Compound, Space group, Functional, Remark, Result, lab value
yttrium silver tin selenide Y2Ag3SnSe6, C2/m, DFT (r2SCAN), -, nearest neighbours (Ag–Se) 2.82 Å; nearest neighbours (Y–Se) 2.86 Å; nearest neighbours (Sn–Se) 2.87 Å, -
strontium copper silicide SrCu9Si4, I4/mcm, DFT (r2SCAN), -, states at the Fermi level 0.16 per eV per atom, -
Po1 S1 Th1, Pnma, r2SCAN+rVV10, -, mean electron mass 0.89 m_e, -
In2Ga2Sn, P4/mbm, DFT (r2SCAN), -, interband ε2 (3 eV) 6.5; interband ε2 (5 eV) 1.6, -
La3Ni2Cu4, C2/m, DFT (r2SCAN), -, reflectance (450 nm) 55 %; reflectance (550 nm) 55 %; reflectance (633 nm) 57 %; reflectance (650 nm) 57 %, -
yttrium iron oxide Y3FeO6, Cmc2_1, r2SCAN+U shifted to the HSE06 gap, -, refractive index at 589 nm (along a) 1.98; refractive index at 589 nm (along b) 1.98; refractive index at 589 nm (along c) 2.03, -
barium chromium copper arsenide BaCrCuAs2, I-4m2, DFT (r2SCAN), -, elastic constant (C11) 111 GPa; elastic constant (C12) 22.1 GPa; elastic constant (C13) 46.2 GPa; elastic constant (C33) 79.7 GPa; elastic constant (C44) 31.3 GPa; elastic constant (C66) 27.1 GPa, -
Sc5Mg4Ti, P4/mmm, DFT (r2SCAN), -, mean Bader basin volume (Sc) 18.3 Å³; mean Bader basin volume (Mg) 26.0 Å³; mean Bader basin volume (Ti) 33.2 Å³, -
magnesium zirconium titanium sulfide MgZrTi3S8, R-3m, DFT (r2SCAN), -, net moment 0.00 μB/atom, -
sodium silver mercury chloride Na2Ag2HgCl6, C2/m, r2SCAN+rVV10, -, mean Bader charge (Na) 0.88 e; mean Bader charge (Ag) 0.63 e; mean Bader charge (Hg) 0.92 e; mean Bader charge (Cl) -0.66 e, -
potassium metal (K), Fm-3m, DFT (r2SCAN), -, volume 76.8 Å³/atom, "K (Im-3m): volume 72.23 Å³/atom (78 K, diffraction)"
calcium hafnate (CaHfO3), R-3, DFT (r2SCAN), -, computed least direct gap slope with log volume -2.42 eV; hydrostatic bulk modulus 137 GPa, -
Au2SeS, Cm, r2SCAN+rVV10, -, mean Bader basin volume (Au) 23.1 Å³; mean Bader basin volume (Se) 22.9 Å³; mean Bader basin volume (S) 20.9 Å³, -
rubidium mercury bromide Rb4HgBr7, C2/m, r2SCAN+rVV10, -, plasma frequency 1.77 eV; rms Fermi velocity 9.86 ×10⁵ m/s; resistivity times mean free path 153 ×10⁻¹⁶ Ω m²; lowest plasma frequency 0.01 eV; highest plasma frequency 3.07 eV; resistivity times mean free path along best axis 51.0 ×10⁻¹⁶ Ω m², -
intermetallic Sr2PtAu3Sn4, P-4m2, DFT (r2SCAN), -, wavelength (dip in reflectance) 430 nm; reflectance (dip in reflectance) 44 %, -
ErMo2SbO9, C2/c, DFT (r2SCAN), 4f levels left out, energy above hull 0.0 meV/atom; density 5.22 g/cm³; formation energy with spin-orbit coupling -2.392 eV/atom, -